DFT results

Task: estimate the rMGGAC result for NbMoSe5 (P21/m).
Answer: near-Fermi-level density of states (DOS, window half-width ≈ 0.4 eV) 0.206 states/eV per atom

Task: estimate the DFT-PBEsol result for Zr2Si (I4/mcm) (-0.75% uniaxial strain along [001]).
Answer: mean atomic volume 18.8 Å^3/atom
As measured, unstrained Zr2Si (I4/mcm) has a volume of 19.29 Å³/atom (diffraction).

Task: estimate the DFT-HSE06 result for Bi₂Ca₄O₂Pb (Pmm2).
Answer: calculated minimum direct energy gap 1.501 eV

Task: estimate the DFT-PBEsol result for Zn8S6TeSe (Pm).
Answer: hole eff. mass (directional harmonic avg.) 0.390 m₀ and median energy of optical transitions 5.687 eV